Zn2Cd2Se3Te (P3m1) | DFT (r2SCAN) | onset energy of strong light absorption (abs. coeff. 10/μm) 2.901 eV | reflectance at 589 nm 22.97 % | index of refraction at 589 nm 2.824 | extinction coefficient at 589 nm 0.204 | index of refraction at 193 nm 1.953 | extinction coefficient at 193 nm 1.875
CuTlS2 (copper thallium sulfide) (P-4m2) | rSCAN | average volume per atom 22.2 Å³/atom; vs experiment: CuTlS2 (I-42d): volume 21.87 Å³/atom (diffraction)
yttrium(III) iodide, ultrathin sheet | DFT (PBEsol) | CBM depth below vacuum 3.83 eV
ordered Ga0.4Al0.6Sb (Cm) | DFT (PBEsol) | E_f -0.11 eV/atom
CuIn4GaO8 (copper indium gallium oxide) (F-43m) | MACE-MPA-0 (machine-learned potential) | wavenumber of the lowest-lying optical phonon at the Brillouin zone centre (negative if imaginary) 60.30 cm⁻¹
Zr-Ru-Ni compound Zr4RuNi (P4/mmm) | PET-OMat-S (machine-learned potential) | average volume per atom 18.9 Å³/atom
ordered Ta0.1Nb0.9 (P4/mmm), ε_biax = -1% in the (001) plane | DFT (LDA) (remark: doubtful: the k-mesh, or the interpolation on it, may be too coarse) | electronic DOS in a window of about ±0.2 eV centered on the Fermi energy 1.539 states/eV per atom
NiRu2Ge2 (nickel ruthenium germanide) (P4/mbm), P = 5 GPa | GAM | average volume per atom 13.5 Å³/atom
tantalum(V) oxybromide (Aem2) | rev-vdW-DF2 | average electron effective mass 2.84 m0
Cd2GeSiN4 (I-42m), lattice parameters set to Zn2GeSiN4 values | DFT (LDA) | average electron effective mass 0.25 m0
Sc4Ag2HgAl (R-3m) | DFT (PBEsol) | average volume per atom 19.7 Å³/atom
Mg2Zn5O7 (magnesium zinc oxide) (Imm2), ordered, space group Imm2, 43% unlike pairs | DFT (r2SCAN) | average volume per atom 11.8 Å³/atom
Rh-Co-Pt compound RhCo6Pt (P-6m2) | DFT (LDA) | electronic DOS in a window of about ±0.2 eV centered on the Fermi energy 0.965 states/eV per atom | spin polarisation near the Fermi level -21.22 % | maximum atom-resolved spin moment 1.714 μB
Mo-Ru compound MoRu8 (I4/mmm) | MACE-MPA-0 (machine-learned potential) | isotropic shear modulus μ (Hill approximation) 186.4 GPa | E_Hill 467.9 GPa | single-crystal elastic constant C11 594.5 GPa | single-crystal elastic constant C12 136.2 GPa | single-crystal elastic constant C13 227.5 GPa | single-crystal elastic constant C33 492.8 GPa
CaFeSb2O6 (R3), on the lattice of CaFeBi2O6 | CAM-B3LYP | magnetic moment 0.40 μB/atom
Ti2Cl3Br3 (Amm2) | r2SCAN+D3(BJ) | average volume per atom 25.8 Å³/atom
NiHgF6 (R-3) | TASK (remark: doubtful) | reciprocal of the direction-averaged inverse hole effective mass 3.534 m0
SnRaLiNaS4 (I-4), lattice parameters set to NaLiRaSnSe4 values | hybrid DFT (HSE06) | calculated min. direct gap 3.436 eV | median energy of optical excitations 7.127 eV
InSnTe2 (P4/mmm) | DFT (r2SCAN) | average volume per atom 31.3 Å³/atom
Zn-Mn-Pt compound Zn5MnPt6 (Immm) | r2SCAN+rVV10 (remark: not the ground state; doubtful: it includes the strain energy of another functional's geometry) | E_f -0.64 eV/atom
Pd4La2GeSb3 (P-4m2) | DFT (PBEsol) | average volume per atom 21.4 Å³/atom
La-Rh-Ga-Al compound La2Rh4GaAl3 (P-4m2) | DFT (PBEsol) | average volume per atom 18.4 Å³/atom
Zn2SiSe4 (I-42d) | DFT (LDA) (remark: doubtful: it includes the strain energy of another functional's geometry) | E_f -0.41 eV/atom
Co-Zn compound Co3Zn4 (R-3m) | HISS | calculated energy gap 0.00 eV